Computed values

Calculations on RaPtCl6 (space group R-3m, rhombohedral) with HSE yield a volume of 28 Å³ per atom.

With GGA-PBEsol, we obtain for Ca4Mg2As2BiSb (space group Cm) a volume of 28 Å³ per atom.

With r2SCAN+rVV10, we obtain for Rh3Sn4 (space group R-3m, rhombohedral) a volume of 20 Å³ per atom.

Calculations on ordered Hf0.5Zr0.5Ir2 (space group F-43m, cubic) with r2SCAN+D3(BJ) yield a volume of 16 Å³ per atom.

With r2SCAN+D3(BJ)-ATM, we obtain for monoclinic lutetium oxide a volume of 13 Å³ per atom. In the lab, Lu2O3 (I213) shows a volume of 13.94 Å³/atom (diffraction).

With HSE, we obtain for BaAg2Ge2 (space group Fmmm, orthorhombic) a volume of 23 Å³ per atom. Experimentally, BaAg2Ge2 (I4/mmm) has a volume of 22.42 Å³/atom (diffraction).

With HSE, we obtain for aluminum selenide (Al2Se3) (space group Cm, monoclinic) a volume of 25 Å³ per atom. As measured, Al2Se3 (Cc) has a volume of 24.63 Å³/atom (diffraction).

With GGA-PBEsol, we obtain for Pd8SbP2 (space group C2/m, monoclinic) a volume of 15 Å³ per atom.

Calculations on CsLi2BiBr6 (space group R-3, rhombohedral) with HSE yield a volume of 38 Å³ per atom.

Calculations on Li2BeGe (space group F-43m, cubic) with HSE yield a volume of 12 Å³ per atom.

With r2SCAN+SOC, we obtain for Sr2Pt2Al3 (space group C2/m, monoclinic) a volume of 22 Å³ per atom.

Calculations on NaGdSe2 (space group R-3m, rhombohedral) with MACE-MPA-0 (machine-learned potential) yield a volume of 27 Å³ per atom.

With r²SCAN, we obtain for ordered Mg0.25Cd0.75S0.25Se0.75 (space group Cm, monoclinic) a volume of 27 Å³ per atom.

With r²SCAN, we obtain for Mg2ScSn3 (space group Cmmm, orthorhombic) a volume of 23 Å³ per atom.

With WC, we obtain for HfTa2Nb2 (space group R-3m, rhombohedral) a volume of 18 Å³ per atom.

Calculations on Au4In3SbO8 (space group R-3m) with r²SCAN yield a volume of 15 Å³ per atom.

Calculations on YHOS (space group P2_1/m, monoclinic) with GGA-PBEsol yield a volume of 15 Å³ per atom.

With r²SCAN, we obtain for IrCo2 (space group P-6m2, hexagonal) (remark: not the ground state; doubtful) a volume of 12 Å³ per atom.

With PET-OMAD-S (machine-learned potential), we obtain for Tl2CuCl2Br2 (space group I4/mmm, tetragonal) a volume of 26 Å³ per atom.

With r²SCAN, we obtain for BiSbAs2 (space group Pm, monoclinic) a volume of 28 Å³ per atom.

Calculations on rhombohedral bismuth telluride with SevenNet-0+D3(BJ) (machine-learned potential) yield a volume of 33 Å³ per atom. Experimentally, it has a volume of 33.87 Å³/atom (diffraction).

With GGA-PBEsol, we obtain for In3AlN4 (space group R-3m) a volume of 11 Å³ per atom.

Calculations on ordered Ba0.25Sr0.75AgAs0.5Sb0.5 (space group Cm, monoclinic) with r²SCAN yield a volume of 28 Å³ per atom.

Calculations on ordered CdS0.2Se0.8 (space group Cm, monoclinic) with GGA-PBEsol yield a volume of 28 Å³ per atom.

Calculations on AlCoNiAg (space group Pmmm) with EAM (force field) (remark: doubtful: it relaxed to a cell whose proportions differ from the given one's by over 8%) yield a volume of 14 Å³ per atom.

Calculations on Sr3Au2Sn4 (space group C2/m) with r²SCAN yield a volume of 29 Å³ per atom.

With HSE, we obtain for Cu3InP2O8 (space group C2/m, monoclinic) a volume of 12 Å³ per atom.

With rev-vdW-DF2, we obtain for ordered W0.5Mo0.5S0.5Se1.5 (space group P2_1/m, monoclinic) a volume of 20 Å³ per atom.

With HSE, we obtain for Hf3TiSe8 (space group P1) a volume of 22 Å³ per atom.

With r²SCAN, we obtain for Ni2AgSn (space group Ama2) a volume of 15 Å³ per atom.

Calculations on TiZr2TaSe8 (space group P2/m, monoclinic) with r2SCAN+D3(BJ)+SOC yield a volume of 24 Å³ per atom.

With r²SCAN, we obtain for HfNb3Ag4Ge8 (space group I4mm) a volume of 17 Å³ per atom.